At the DFT-PBEsol level, CuNa₂LiO₂ (I4/mmm) shows an elastic Debye temperature θD of 438.7 K.

According to hybrid DFT (HSE06), InRh₃Mg₂ (Cmmm) has an elastic Debye temperature θD of 400.9 K.

At the hybrid DFT (HSE06) level, Au₂CuTa₄ (Cmmm) shows an elastic Debye temperature θD of 321.4 K.

At the PET-OMat-S (machine-learned potential) level, Al₃InPSb₃ (R3m) shows an elastic Debye temperature θD of 275.8 K.

According to rVV10, SnHgSe (Cmme) has an elastic Debye temperature θD of 133.2 K.

According to PET-OMAD-S (machine-learned potential), In3Al3N5Sb (Cm) has an elastic Debye temperature θD of 383.1 K.

At the DFT-PBEsol level, GaZn₂PN₄ (I4̄) shows an elastic Debye temperature θD of 649.2 K.

According to DFT (LDA), Sc₂TeSe (P6̄m2) has an elastic Debye temperature θD of 351.7 K.

At the DFT-PBEsol level, TiHf₃S₈ (R3̄m) shows an elastic Debye temperature θD of 284.7 K.

At the DFT-PBEsol level, CaLiBO₃ (P1̄) shows an elastic Debye temperature θD of 507.8 K.

At the PET-OMat-S (machine-learned potential) level, B₅N₄As (Imm2) shows an elastic Debye temperature θD of 1351 K.

According to DFT-PBEsol, Ti2WNi (P4/mmm) has an elastic Debye temperature θD of 342.9 K.

At the PET-OMat-S (machine-learned potential) level, Rb2TlInTe2 (Pm) shows an elastic Debye temperature θD of 82.89 K.

At the SevenNet-0 (machine-learned potential) level, NbSbP2O10 (P4mm) shows an elastic Debye temperature θD of 584.5 K.

According to HISS, YRbSTe (R3m) has an elastic Debye temperature θD of 242.2 K.

According to DFT-PBEsol, YCoSn2 (Cmcm) has an elastic Debye temperature θD of 288.2 K.

At the N12 level, CuCaB (P6̄m2) (remark: doubtful: it relaxed to a cell whose proportions differ from the given one's by over 8%) shows an elastic Debye temperature θD of 311.3 K.

At the DFT-PBEsol level, Cs4RbAgO2Te (P4/mmm) shows an elastic Debye temperature θD of 133.6 K.

At the DFT-PBEsol level, YSi2TaS8 (I-4m2) shows an elastic Debye temperature θD of 374.0 K.

At the DFT-PBEsol level, Sr₂SiO₄ (I4/mmm) shows an elastic Debye temperature θD of 576.4 K.

In experiments on CuAl2 (I4/mcm), the Debye temperature is 402 K (single crystal, from elastic constants, pulse-echo-overlap elastic constants at 4.2 K). At the PET-OMAD-S (machine-learned potential) level, fluorite-type CuAl₂ (Fm3̄m) shows an elastic Debye temperature θD of 475.6 K.

According to DFT-PBEsol, SnCdLi₂Te₄ (I4̄) has an elastic Debye temperature θD of 146.2 K.

At the GFN1-xTB (tight binding) level, BGaAl₃As₅ (Imm2) shows an elastic Debye temperature θD of 323.8 K.

According to PET-OMAD-S (machine-learned potential), GeSi₂ (C2/m) has an elastic Debye temperature θD of 444.2 K.